First-principles data

With DFT (PBEsol), we obtain for YNbCoAu (Amm2, orthorhombic) (at a pressure of 6 GPa) a V/N of 17.5 Å³ per atom.

Calculations on CdHgZn3Te5 (Cm, monoclinic) with HSE06@PBE yield a calculated band-gap energy of 1.45 eV.

Calculations on In4PAs2Sb (Pm, monoclinic) with DFT (PBE) yield a formation energy per atom of -0.18 eV atom⁻¹.

With DFT (PBEsol), we obtain for Al2AsSb (P-4m2, tetragonal) a compression modulus of 62 GPa.

With PET-MAD-S 1.6 (machine-learned potential), we obtain for ZnSc2SiO6 (I4/m, tetragonal) (at a pressure of 8 GPa) a V/N of 9.3 Å³ per atom.

With DFT (PBEsol), we obtain for Y2Re4SiGeC2 (Amm2, orthorhombic) (biaxial ε∥ = -0.8%, (001) plane) a V/N of 15.4 Å³ per atom.

With r2SCAN meta-GGA, we obtain for a freestanding sheet of MoReSe4 an average DOS within approximately ±0.2 eV of the Fermi level of 0.393 states/eV per atom.

Calculations on cubic SrZrO3 with DFT (PBE) yield a me* of 0.51 m_e.

Calculations on LuV4Fe2Si6 (Immm, orthorhombic) with DFT (PBE) yield a formation energy per atom of -0.46 eV atom⁻¹.

With GFN1-xTB (tight binding), we obtain for SiGe (P63/mmc, hexagonal) a V/N of 18.6 Å³ per atom.

With PET-OMat-S+D3(BJ) (machine-learned potential), we obtain for WS2 (P63/mmc, hexagonal) (biaxial ε∥ = +1%, (0001) plane) a strain energy Es of 2.943 meV/atom and an average of the two in-plane principal stresses (tension taken as positive) of 2.634 GPa.

With PET-OMAD-S (machine-learned potential), we obtain for Cu6SnSi (Pmm2, orthorhombic) a Hill shear modulus of 46.44 GPa and a VRH-averaged elastic modulus E of 124.5 GPa.

Calculations on Cr2WHfN4 (P3m1, trigonal) with DFT (PBEsol) (remark: doubtful) yield a formation energy per atom of -0.79 eV atom⁻¹.

With DFT (PBEsol), we obtain for ScBN2 (P3m1, trigonal) a harmonic average of the effective mass of holes over crystal directions of 0.983 m_e.

With LAK, we obtain for In (Fm-3m, cubic) a calculated band-gap energy of 0.00 eV. When In (I4/mmm) is measured, the band gap is 0 eV (a metal, no gap).

With DFT (PBE), we obtain for a freestanding sheet of InGaS2 (remark: doubtful) an IP of 6.18 eV.

With DFT-LDA, we obtain for Zr3Si3C4Ge2 (P3m1, trigonal) a calculated band-gap energy of 0.00 eV.

With DFT (PBEsol), we obtain for WMo2 (P-3m1) (-1% biaxial strain in the (0001) plane) a calculated band-gap energy of 0.00 eV.

With revTPSS, we obtain for CoNi3SiGe3 (Pm, monoclinic) an average DOS within approximately ±0.2 eV of the Fermi level of 0.289 states/eV per atom.

With DFT (PBE), we obtain for PbAs2S4 (Pnma, orthorhombic) (at a pressure of 4 GPa) a longest S bond length in the first coordination shell of 2.513 Å and a relative change in volume ΔV/V0 of -11.35 %.

Calculations on GeSi9 (Cm, monoclinic) (+2% [010] uniaxial strain, lateral dimensions fixed) with GFN1-xTB (tight binding) yield a me* of 0.37 m_e.

Calculations on Zn4SSe2Te (P3m1, trigonal) (biaxial ε∥ = +2.4%, (0001) plane) with GLLB-SC yield a calculated band-gap energy of 1.02 eV.

Calculations on Zn3InAlO6 (R3m, rhombohedral) (uniaxially strained by +1.5% along [11-20]) with SevenNet-0 (machine-learned potential) yield a V/N of 12.0 Å³ per atom.

Calculations on arsenopyrite FeAsS (biaxial ε∥ = -2%, (100) plane) with DFT (PBEsol) yield a longest As bond length in the first coordination shell of 2.384 Å and a perpendicular strain ε⊥ along the (100) normal of 0.728 %.